Simulation summary

crystal, space group, case, experimental value, functional, remark, net moment [μB/atom]
SrVO2, C2/m, -, -, PBEsol+U, -, 0.00
Fe-Pt-Ni compound FePt2Ni, P4/mmm, -, -, HSEsol, -, 1.41
Mn-Ir compound MnIr, Pmma, -, -, LDA, -, 0.00
LiRuF6 (lithium ruthenium fluoride), P312, (0001) plane strained biaxially by +2.4%, -, r2SCAN-L, -, 0.38
Pt2 S3 Se3 V1, P3m1, -, -, rVV10, -, 0.13
Cu2Sb-type MnAlGe, P4/nmm, -, "net moment 0.567 μB/atom (extrapolated to 0 K, by magnetisation measurements, on a single crystal)", PBEsol+SOC, -, 0.70
TiCoNiAl, F-43m, -, -, HSE03, -, 0.50
AgMn2InTe4, I-42m, +1.5% biaxial strain in the (001) plane, -, HSE06, -, 0.00
W-Fe compound W5Fe, P4/mmm, -, -, r2SCAN+SOC, -, 0.39
Ti-V-Zn compound TiVZn4, F-43m, -, -, r²SCAN, not the ground state, 0.45
MoCuNi2, I4/mmm, on the lattice of MoPtNi2, -, r²SCAN, -, 0.30
Ba4FeCoO6 (barium iron cobalt oxide), C2/m, -, -, HISS, -, 0.42
Br1 O1 V1, Pmmn, -, -, optB88-vdW, -, 0.67
Li2MoBr6, R-3, -, -, rVV10, -, 0.22
Co1 Cu1 Ga2 Ir2 Ti2, P-4m2, -, -, HISS, -, 0.12
FeOsRhGe (iron osmium rhodium germanide), F-43m, -, -, MS-PBEl, -, 1.05
Mn-Sn compound MnSn2, I4/mcm, -, -, mBEEF, -, 1.07
Cr-Pd compound CrPd2, Fmmm, -, -, r²SCAN, -, 0.00
W-Mn-Pt compound WMn2Pt, P4/mmm, -, -, SOGGA11, -, 0.38
Zn3CoN (zinc cobalt nitride), P4/mmm, "uniaxial [001] strain of +2%, laterally clamped", -, LAK, -, 0.26
Mg-Mn-Co compound MgMnCo2, P4/mmm, (001) plane strained biaxially by -1.5%, -, r2SCAN+rVV10, -, 0.99
CaMo2O4 (calcium molybdenum oxide), I4_1/amd, "uniaxial [100] strain of +3.6%, laterally clamped", -, AM05, -, 0.00
CaMn2P2 (calcium manganese phosphide), P-3m1, "uniaxial [0001] strain of +1.5%, laterally clamped", -, LDA, -, 0.83
SrRuO3 (strontium ruthenium oxide), Imma, -, "SrRuO3 (orthorhombic distorted perovskite (GdFeO3 type), Pnma): saturation moment per atom 0.28 μB (high-field magnetization)", LDA, -, 0.30